Calculated properties

According to DFT-PBE, a (111)-oriented surface of nickel (7.9 Å slab) has a magnetic moment of 0.65 μB per atom.
At the DFT (LDA) level, a 2D sheet of W2ReS5Se (remark: doubtful: it includes the strain energy of another functional's geometry) shows a formation energy from the elements of -0.72 eV per atom.
At the rVV10 level, V_{S}^× (site 2 of 3) in Mo2S3Se [Pmn21, No. 31] (24-atom cell, μi = μi(pure element)) (remark: doubtful: it includes the strain energy of another functional's geometry) shows a defect formation energy of 2.85 eV.
At the DFT-PBE level, LaAlGe [I41md] shows a formation energy from the elements of -0.72 eV per atom.
At the PET-OMAD-S+D3(BJ) (machine-learned potential) level, Sb_{S} (next to 3 Hf) in HfSnS2Se2 [P3m1, No. 156] (1 out of 8) shows a substitution energy E_sub of 2.97 eV.
According to DFT-HSE06, Mg2AlIn3S8 [R-3m, No. 166] (remark: doubtful: it includes the strain energy of another functional's geometry) has a MgIn2S4–MgAl2S4 mixing energy (Fd-3m endmembers as reference) of 14.19 meV per atom.
According to HSE06@PBE, BaZnOS [Cmcm] has a calculated bandgap of 3.43 eV. Experiment gives it a band gap of 3.9 eV (powder, diffuse reflectance).
According to DFT-PBEsol, a (010)-oriented surface of Ge2N2O [Cmc21, No. 36] (11.6 Å slab) has a γ_surf of 1.62 J/m^2.
At the HSE06@PBE level, a (001)-oriented surface of lithium fluoride (16.0 Å slab) shows a calculated direct gap Eg,dir of 8.832 eV. In experiments on bulk LiF (NaCl structure, Fm-3m), the band gap is 13.6 eV.
According to DFT-PBE, nickeline (nickel monoarsenide) [P63/mmc, No. 194] has a calculated bandgap of 0.00 eV. Experimentally, it has a band gap of 0 eV (niccolite, metallic, no gap).
According to DFT-r2SCAN, a (10-10)-oriented surface of Cd3In [R-3m, No. 166] (3.9 Å slab) has an electronic DOS in a window of about ±0.2 eV centered on the Fermi energy of 0.545 states/eV per atom.
According to r2SCAN+rVV10, niobium(II) oxide [Pm-3m, No. 221] has an electronic DOS in a window of about ±0.4 eV centered on the Fermi energy of 0.351 states/eV per atom.
According to PBE0, P_{C} (5-fold site) in rhombohedral aluminium carbide (1 out of 12) has a calculated ε(lowest unoccupied) − ε(highest occupied) of 0.000 eV.
At the MACE-MPA-0+D3(BJ) (machine-learned potential) level, a sheet of HfSn2Se6 [C2/m] (1 layer) shows a cleavage energy Ecl of 0.37 J/m^2.
At the DFT-PBEsol level, a (010)-oriented surface of In2AlAs2Sb [Imm2, No. 44] (4.3 Å slab) shows a calculated direct gap Eg,dir of 0.975 eV.
According to DFT-PBEsol, YScTa2O8 [P2, No. 3] has a bulk modulus of 133 GPa.
According to PET-OMat-S (machine-learned potential), a (010)-oriented surface of Ti3Cu2Al [Pmmn, No. 59] (8.3 Å slab) has a γ_surf of 1.94 J/m^2.
At the DFT-r2SCAN level, GaAl2P3 [P3m1, No. 156] shows a mean atomic volume of 20.5 A^3/atom.
At the MACE-MPA-0+D3(BJ) (machine-learned potential) level, In5P2As2Sb [Imm2, No. 44] (remark: without LO-TO splitting) shows a highest-frequency Γ mode without LO–TO splitting of 315 cm^-1.
At the DFT-PBE level, In2GaAlP2As2 [Pm] shows a density of 4.487 g/cc, an avg. NN distance rNN of 2.466 Å, a cell parameter a of 6.775 Å, a unit-cell edge length b of 4.110 Å, a c-axis length of 7.152 Å and an angle β between the conventional lattice vectors a and c of 90.28 °.
At the PET-MAD-S 1.6 (machine-learned potential) level, Ga substituting for Si in Mo3Si [Fm-3m] (1 in 8) shows a substitution energy E_sub of 0.36 eV.
According to r2SCAN+rVV10, RuNi [P4/mmm, No. 123] (remark: doubtful: it includes the strain energy of another functional's geometry) has a formation energy from the elements of 0.19 eV per atom.
According to HSE06@PBE, a 2D sheet of Janus SnSSe (3 ML) (remark: doubtful) has an electron affinity of 5.57 eV.
At the DFT-PBEsol level, Ge substituting for Ga (site 1 of 2) in Ga4AlBi5 [Cm] (1 in 12) shows an electronic DOS in a window of about ±0.4 eV centered on the Fermi energy of 0.140 states/eV per atom.